Calculated properties

Formula & Space group & System & lab value & Theory & Result \\
\hline
Pb2HfSnO6 & P4/mmm & - & - & DFT-HSE06 & calculated smallest direct gap 3.653 eV \\
Ba3ZrTiRuO9 & Amm2 & - & - & PBEsol+DMFT & largest lasting moment of a d shell in the paramagnet 1.531 μB; largest instantaneous moment of a d shell 1.980 μB \\
HfSn2S5Se & Cm & at 0.5 GPa & - & rev-vdW-DF2 & volume 23.0 Å³/atom \\
CoNi2Zn & P4/mmm & - & - & WC & energy of formation -0.10 eV/atom \\
FeCo4Al5 & P4/mmm & - & - & DFT-r2SCAN & density of states within about 0.2 eV of the Fermi level 0.356 states/eV per atom; spin polarisation near the Fermi level -28.19 %; largest spin moment on one atom 0.499 μB \\
wolframite-type MgWO4 & P2/c & -1% uniaxial strain along [010] & unstrained MgWO4 (P2/c): volume 10.98 Å³/atom (diffraction) & PET-OMAD-S+D3(BJ) (machine-learned potential) & volume 10.7 Å³/atom \\
RuNiAg2Al6 & Amm2 & - & - & DFT-PBEsol & volume 14.5 Å³/atom \\
C10H10Cl2HgN6O2 & P-1 & at a pressure of 6 GPa & C10H10Cl2HgN6O2 (P-1) at ambient pressure: volume 11.54 Å³/atom (298 K, diffraction) & vdW-DF-cx & volume 8.8 Å³/atom \\
CsAlS2 & C2/c & -2.25% uniaxial strain parallel to [010] & - & PBE0-1/3 & calculated smallest direct gap 5.860 eV \\
Ag2SnTe3 & Cmc2_1 & - & - & PET-MAD-S 1.6 (machine-learned potential) & bulk modulus 42 GPa \\
CsLiZrF6 & P312 & -1.5% biaxial strain parallel to (0001) & - & SG4 & hole mass (harmonic mean over directions) 2.556 m_e \\
Ti2NbCu6Al3 & P4/mmm & -0.5% biaxial strain parallel to (001) & - & PET-OMat-S (machine-learned potential) & volume 13.9 Å³/atom \\